First-principles data

* ThCr2Si2-type BaPd2As2 [I4/mmm]: PBE calculated density 7.575 g/cm3, nearest-neighbor distance averaged over all atoms 2.771 angstrom, a 4.524 angstrom, c 10.71 angstrom, mean Ba-site bond distance (CN = 16) 3.503 angstrom [measured: a = 4.489, c = 10.322 Å (ThCr2Si2-type tetragonal, single crystal, 300 K, powder X-ray diffraction)]